Task: estimate the HSE06 result for CdB$_{2}$Te$_{4}$ [I422].
Answer: calculated electronic band gap 0.0 eV

Task: estimate the HSE06 result for Ti$_{4}$PtNiAl$_{6}$ [Imm2] (+1% biaxial strain in the (001) plane).
Answer: calculated electronic band gap 0.0 eV

Task: estimate the PBEsol+SOC result for BaAgGa$_{3}$ [I4mm].
Answer: calculated electronic band gap 0.0 eV

Task: estimate the SCAN result for Sc$_{4}$ZrS [C2/c].
Answer: calculated electronic band gap 0.0 eV

Q: What does mTASK give for SnSiO4 [P312] (P312 order with 88% unlike pairs)?
A: The calculated electronic band gap is 5.3 eV.

Task: estimate the WC result for Mn$_{2}$Fe$_{3}$Ni$_{5}$ [P4/mmm].
Answer: calculated electronic band gap 0.0 eV

Task: estimate the HSE06 result for InAu$_{2}$Sb [P4/mmm] (+0.5% uniaxial strain along [100]).
Answer: calculated electronic band gap 0.0 eV

Q: What does GLLB-SC give for Cd$_{4}$GeSiO$_{8}$ [P2/m] (+1.6% biaxial strain in the (010) plane)?
A: The calculated electronic band gap is 2.1 eV.

Task: estimate the PBEsol result for CdScPS [R3m] (on the lattice of CdInPS).
Answer: calculated electronic band gap 1.8 eV

Task: estimate the LDA result for CH6N3O4Re [P-1] (at 2 GPa).
Answer: calculated electronic band gap 3.1 eV

Q: What does HSE06 give for MoRu$_{5}$ [Cmmm] (at 6 GPa)?
A: The calculated electronic band gap is 0.0 eV.

Task: estimate the HSE06 result for Cu$_{2}$CrBr$_{6}$ [R3] (on the lattice of Cu2CrCl6).
Answer: calculated electronic band gap 0.0 eV

Q: What does AM05 give for PdAg$_{3}$Au$_{3}$In$_{5}$ [P3m1]?
A: The calculated electronic band gap is 0.0 eV.

Q: What does HSE06 give for YZnSbO [P4/nmm]?
A: The calculated electronic band gap is 0.8 eV.

Q: What does r2SCAN+rVV10 give for As$_{4}$Se$_{2}$S$_{3}$ [C2/c] (-1.2% uniaxial strain along [100])?
A: The calculated electronic band gap is 0.8 eV.

Task: estimate the rev-vdW-DF2 result for Li$_{2}$MgZnN$_{2}$ [R3m].
Answer: calculated electronic band gap 1.4 eV

Task: estimate the HISS result for L21 MnCo$_{2}$Ge (+2% biaxial strain in the (111) plane).
Answer: calculated electronic band gap 0.0 eV
Experiment gives unstrained MnCo2Ge (L21 Heusler, Fm-3m) a band gap of 0 eV (metallic, no gap).

Q: What does HLE17 give for Sb3Cl14Br [I4/m]?
A: The calculated electronic band gap is 0.5 eV.

Task: estimate the TASK result for Be$_{2}$ZnCd$_{2}$SSe$_{4}$ [Cc] (P1 order with 58% unlike pairs).
Answer: calculated electronic band gap 3.0 eV

Task: estimate the HSE06 result for tetragonal Hg4SeSTe2 [I-4, #82] (on the lattice of Cd4SeSTe2).
Answer: calculated electronic band gap 0.0 eV

Task: estimate the DD-RSH-CAM result for α-quartz silica [P3$_{2}$21] (+2.4% shear strain between [11-20] and [0001]).
Answer: calculated electronic band gap 10.7 eV
Measurements on unstrained SiO2 (α-quartz, P3121) find a band gap of 8.9 eV.

Q: What does PBE0 give for TiSi$_{3}$O$_{8}$ [P2/m]?
A: The calculated electronic band gap is 3.6 eV.

Q: What does PBEsol+DMFT give for Ta5Ni [P63/mmc]?
A: The calculated electronic band gap is 0.0 eV.

Q: What does LAK give for MgHg$_{3}$S$_{2}$TeSe [Pm] (remark: doubtful: the gap is so narrow that the bands may be crossed or inverted)?
A: The calculated electronic band gap is 0.1 eV.